1. TiNbO₄ (titanium niobium oxide) (#4): PBE (remark: doubtful: it includes the strain energy of another functional's geometry) formation enthalpy -2.90 eV atom⁻¹
2. LuYO2F2 (R3m): PBEsol formation enthalpy -3.89 eV atom⁻¹
3. MgCu₂Se₂ (magnesium copper selenide) (#115): r2SCAN formation enthalpy -0.58 eV atom⁻¹
4. Ga3Al3NAs5 (Pmm2): PBE formation enthalpy -0.29 eV atom⁻¹
5. ZnGeO2 (Cmc21): revPBE (remark: doubtful: it includes the strain energy of another functional's geometry) formation enthalpy -1.01 eV atom⁻¹
6. BiPRuZn (#160): SevenNet-0 (machine-learned potential) formation enthalpy -0.04 eV atom⁻¹
7. SrGaGeH (P3m1): PET-OMat-S+D3(BJ) (machine-learned potential) formation enthalpy -0.54 eV atom⁻¹
8. TiWO₅ (titanium tungsten oxide) (#38): LDA formation enthalpy -2.85 eV atom⁻¹
9. YSc₃Al₂N₆ (yttrium scandium aluminum nitride) (#156), P3m1 order with 25% unlike pairs: PBE formation enthalpy -1.54 eV atom⁻¹
10. Au-Cu-In-Bi compound Au₂Cu₂InBi (#107): PBE formation enthalpy -0.01 eV atom⁻¹
11. Ca₄Nb₂O₉ (calcium niobium oxide) (#164): SevenNet-l3i5 (machine-learned potential) formation enthalpy -2.76 eV atom⁻¹
12. C₂Hf₃N₂V (#160): PET-OMAD-S (machine-learned potential) formation enthalpy -1.31 eV atom⁻¹
13. Ga₃AlIn₂N₆ (gallium aluminum indium nitride) (#157): PET-OMat-S (machine-learned potential) formation enthalpy -0.46 eV atom⁻¹
14. SeTe₃Zn₄ (#221): PBEsol formation enthalpy -0.20 eV atom⁻¹
15. In2PAs (Pmm2): LDA formation enthalpy -0.20 eV atom⁻¹
16. Hf-Au compound Hf₃Au₄ (#148): optB86b-vdW (remark: doubtful: it includes the strain energy of another functional's geometry) formation enthalpy -0.49 eV atom⁻¹
17. InAlTe₃ (indium aluminum telluride) (#194): LDA formation enthalpy -0.16 eV atom⁻¹
18. Al3Pt2 (P-3m1): MACE-MPA-0 (machine-learned potential) formation enthalpy -0.99 eV atom⁻¹ [lab value: formation enthalpy = -475 kJ/mol (quoted from the de Boer and Pretorius compilations)]
19. Sn4S3Te5 (Pm): rev-vdW-DF2 formation enthalpy -0.21 eV atom⁻¹
20. Pb2NiWO6 (Fm-3m): r2SCAN formation enthalpy -1.72 eV atom⁻¹
21. Li₂PdH₄ (lithium palladium hydride) (#139): LDA formation enthalpy -0.43 eV atom⁻¹
22. HgZn2PAs (P4mm): PET-OMat-S (machine-learned potential) formation enthalpy 0.08 eV atom⁻¹
23. GeNiPd₅Si₂ (#38): PET-OMat-S (machine-learned potential) formation enthalpy -0.59 eV atom⁻¹
24. ZnMnO3 (I4/mcm): PBEsol formation enthalpy -1.45 eV atom⁻¹
25. RuPtPdNi (Pmmm): LAK (remark: doubtful: it includes the strain energy of another functional's geometry) formation enthalpy 0.23 eV atom⁻¹
26. Sr-Hf-Fe-Ga compound SrHfFe₂Ga₁₀ (#47): PBE formation enthalpy -0.22 eV atom⁻¹
27. Ge₃Si₂Sn (#9): PBEsol (remark: doubtful: it includes the strain energy of another functional's geometry) formation enthalpy 0.05 eV atom⁻¹
28. Tl₂LaLuS₄ (thallium lanthanum lutetium sulfide) (#12): PBE formation enthalpy -1.49 eV atom⁻¹
29. Al₄As₇In₄Sb (#6): MACE-MPA-0 (machine-learned potential) formation enthalpy -0.31 eV atom⁻¹
30. RuCo4Si10 (C2/m): PET-OMat-S (machine-learned potential) formation enthalpy -0.41 eV atom⁻¹
31. CN₃Ru₂Ta₂ (#12): MACE-MPA-0 (machine-learned potential) (remark: doubtful: it relaxed to a cell whose proportions differ from the given one's by over 8%) formation enthalpy -0.20 eV atom⁻¹
32. PbPd₃S₄ (lead palladium sulfide) (#47): LAK (remark: doubtful: it includes the strain energy of another functional's geometry) formation enthalpy -0.36 eV atom⁻¹